Calculations on LaBi2AlO6 [R3, #146] (pressure: 7.5 GPa) with HSE06@PBE yield a computed direct band gap of 3.969 eV.
Calculations on SiO2 [Pccn] (+3% biaxial strain in the (100) plane) with HSE06@PBE yield a computed direct band gap of 7.302 eV. In the lab, unstrained SiO2 (P42/mnm) shows an optical gap of 8.75 eV (single crystal, 290 K, optical absorption threshold).